First-principles data

Task: estimate the PET-OMat-S (machine-learned potential) result for MgGeN$_{2}$ (I$\bar{4}$2d).
Answer: stiffness matrix element C44 131.6 GPa, VRH Poisson's ratio 0.264, longitudinal wave velocity of the polycrystalline aggregate 7.643 km/s, polycrystalline shear wave velocity 4.331 km/s and Debye temperature (elastic) 624.9 K

Q: What does PET-OMat-S (machine-learned potential) give for IrTiGe (P$\bar{6}$m2)?
A: The stiffness matrix element C44 is 49.37 GPa, the VRH Poisson's ratio is 0.337, the longitudinal wave velocity of the polycrystalline aggregate is 4.906 km/s, the polycrystalline shear wave velocity is 2.433 km/s and the Debye temperature (elastic) is 327.6 K.
Measurements on IrTiGe (Pnma) find a Debye temperature of 399 K (polycrystal, calorimetric, T^3 term of low-temperature specific heat).

Task: estimate the MACE-MPA-0 (machine-learned potential) result for SrAg2Se2 (P-3m1).
Answer: stiffness matrix element C44 12.50 GPa, VRH Poisson's ratio 0.342, longitudinal wave velocity of the polycrystalline aggregate 3.378 km/s, polycrystalline shear wave velocity 1.655 km/s and Debye temperature (elastic) 188.2 K

Task: estimate the MACE-MPA-0+D3(BJ) (machine-learned potential) result for BaCaBiPO6 (R3).
Answer: stiffness matrix element C44 25.57 GPa, VRH Poisson's ratio 0.341, longitudinal wave velocity of the polycrystalline aggregate 5.200 km/s, polycrystalline shear wave velocity 2.552 km/s and Debye temperature (elastic) 361.6 K